Calculated properties

GW (G0W0@PBE) run on rhombohedral BaPbTe2 (space group R-3m) finished: calculated direct band gap = 2.190 eV
revM11 run on Ag2HgBr2I2 (space group P1), +0.75% biaxial strain in the (010) plane finished: calculated direct band gap = 6.689 eV
r2SCAN+D3(BJ) run on rhombohedral magnesium telluride (MgTe) (space group R-3m) finished: calculated direct band gap = 2.819 eV; vs experiment: MgTe (F-43m): band gap = 3.6 eV
HSE06 run on orthorhombic PbSiO4 (space group Cmmm), keeping the SnSiO4 lattice finished: calculated direct band gap = 2.809 eV
HISS run on Ga4Al2N3P3 (space group P3m1) finished: calculated direct band gap = 0.561 eV, hole effective mass (harmonic mean over directions) = 0.325 m_0
r2SCANh run on tetragonal MgCdTe2 (space group P-4m2) finished: calculated direct band gap = 2.509 eV
HSE06 run on perovskite-type rubidium tantalate finished: calculated direct band gap = 3.828 eV
DD-RSH-CAM run on orthorhombic CdBe3S3Se (space group Pmm2), under uniaxial strain of -3% in the [100] direction finished: calculated direct band gap = 4.151 eV
HSE06 run on tetragonal MgAg2SnS4 (space group P-42m) finished: calculated direct band gap = 1.629 eV
PBEsol run on orthorhombic Ga2BAs3 (space group Imm2) finished: calculated direct band gap = 0.777 eV
HSEsol run on K2BeO2 (space group I4/mmm) finished: calculated direct band gap = 4.213 eV
DD-RSH-CAM run on W4SeTe7 (space group Cm), +1.6% uniaxial strain along [001], other dimensions held finished: calculated direct band gap = 1.118 eV
evGW0@r2SCAN run on fluorite-type magnesium difluoride (space group Fm-3m) finished: calculated direct band gap = 12.00 eV; vs experiment: MgF2 (P42/mnm): band gap = 12.4 eV (reflectance)
HSE06 run on monoclinic Na2LaScSeS3 (space group Pm), under biaxial strain of +2% in the (010) plane, other dimensions fixed finished: calculated direct band gap = 2.903 eV, E(ε) − E(0) = 5.946 meV/atom, average in-plane stress (tensile positive) = 1.923 GPa
PBEsol run on tetragonal Ba3PdO4 (space group I4/mmm) finished: calculated direct band gap = 2.145 eV
SCAN run on rhombohedral NaTaN2 (space group R-3m), at p = 2.5 GPa finished: calculated direct band gap = 2.172 eV
v2-sregTM run on monoclinic LaAuTe2 (space group C2/m) finished: calculated direct band gap = 0.962 eV
GW (G0W0@HSE06) run on trigonal ScIn2N3 (space group P-3m1), under biaxial strain of -1.5% in the (0001) plane, other dimensions fixed finished: calculated direct band gap = 2.445 eV
PBEsol run on KTlI2 (space group R3m), +4.5% uniaxial strain along [11-20] finished: calculated direct band gap = 2.635 eV
HSE06+D3(BJ) run on TlIn3H4Te4 (space group P1) finished: calculated direct band gap = 1.505 eV
HSE06 run on rhombohedral Al7As6Sb (space group R3m) finished: calculated direct band gap = 1.585 eV
DD-r2SCANH run on orthorhombic Mg2Cd3S4Se (space group Imm2) finished: calculated direct band gap = 3.329 eV
HSE06 run on tetragonal KAlS2 (space group I-42d) finished: calculated direct band gap = 4.823 eV
DD-r2SCANH+SOC run on monoclinic Ba3SrAu2O4Br2 (space group Cm) finished: calculated direct band gap = 4.465 eV
WC run on monoclinic SrTeF6 (space group C2/m) finished: calculated direct band gap = 4.432 eV
HSE06 run on Lu2Se3 (space group R-3c) finished: calculated direct band gap = 3.223 eV
PBEsol run on rutile GeO2 (space group P42/mnm) finished: calculated direct band gap = 1.573 eV; vs experiment: band gap = 4.68 eV (rutile, 10 K, optical absorption)
LDA run on rhombohedral Mg4ZnS4Se (space group R3m) finished: calculated direct band gap = 2.364 eV
HSEsol run on monoclinic Mg3ZnO4 (space group C2/m), under biaxial strain of +1.5% in the (100) plane, other dimensions fixed finished: calculated direct band gap = 5.182 eV
HSE06 run on tetragonal Cu2HgSnS4 (space group I-42m), under biaxial strain of +1.5% in the (001) plane finished: calculated direct band gap = 0.722 eV, E(ε) − E(0) = 2.380 meV/atom, average in-plane stress (tensile positive) = 1.178 GPa; vs experiment: unstrained Cu2HgSnS4 (I-42m): band gap = 0.83 eV (powder, UV/Vis/NIR diffuse reflectance)
N12-SX run on tetragonal lead(II) titanate, [110], [001] shear strain component = +4.5% finished: calculated direct band gap = 4.220 eV
rVV10 run on trigonal Hf2SnS2Se4 (space group P3m1), under biaxial strain of +1.5% in the (0001) plane finished: calculated direct band gap = 1.173 eV